Computed values

| crystal | symmetry | case | functional | remark | result | expt. |
|---|---|---|---|---|---|---|
| SrPt5 | P6/mmm | - | SCAN | - | formation energy -0.7 eV per atom | - |
| Ti2CO | R3m | - | PBEsol | - | Debye temperature (elastic) 830.4 K | - |
| AlGa3P4 | P-4m2 | +0.75% biaxial strain in the (001) plane | PBEsol | - | strain energy Es 0.825 meV/atom; average in-plane stress (σxx + σyy)/2 (tensile > 0) 1.007 GPa | - |
| hcp cadmium metal | - | - | SOGGA | - | V/N 21 Å³/atom | volume = 21.59 Å³/atom (diffraction) |
| SnSi4C5 | Imm2 | - | GFN1-xTB (tight binding) | doubtful | electron effective mass m* 0.44 mₑ | - |
| Bi4AuAg3Ca2Ba2 | Cm | - | r2SCAN | - | near-Fermi-level density of states (DOS, window half-width ≈ 0.4 eV) 0.074 states/eV per atom | - |
| rock-salt CaSe | Fm-3m | +0.5% uniaxial strain along [111] | DD-RSH-CAM | - | calculated minimum direct band gap 4.553 eV | unstrained CaSe (Fm-3m): smallest direct gap = 4.9 eV |
| InGaAg2S4 | I-4 | - | PET-OMAD-S (machine-learned potential) | - | bulk modulus B0 64 GPa | - |
| Ba4Cd | P-1 | - | r2SCAN+D3(BJ) | - | near-Fermi-level density of states (DOS, window half-width ≈ 0.4 eV) 1.183 states/eV per atom | - |
| Au7V | Fm-3m | - | r2SCAN+rVV10 | - | magnetic moment 0.4 μ_B/atom | - |
| GeSSe | I212121 | - | PBEsol | - | Debye temperature (elastic) 199.0 K | - |
| L10 PtV | - | +2% uniaxial strain along [001] | PBEsol | - | near-Fermi-level density of states (DOS, window half-width ≈ 0.2 eV) 0.710 states/eV per atom; average Fermi velocity 4.612 10⁵ m/s; strain energy Es 6.074 meV/atom; stress along the uniaxial loading direction (positive for tension) 7.295 GPa | - |
| AlCdSiN3 | P21 | - | GLLB-SC | - | calculated E_gap 3.5 eV | - |
| LiAcPH | P4/nmm | - | r2SCAN+SOC | doubtful: it includes the strain energy of another functional's geometry | formation energy -1.1 eV per atom | - |
| hexagonal molybdenum phosphide | - | +0.5% biaxial strain in the (0001) plane | optB88-vdW | - | V/N 15 Å³/atom | unstrained MoP (P-6m2): volume = 14.35 Å³/atom (diffraction) |
| SrZn2AlSi | Imm2 | - | r2SCAN | - | formation energy -0.4 eV per atom | - |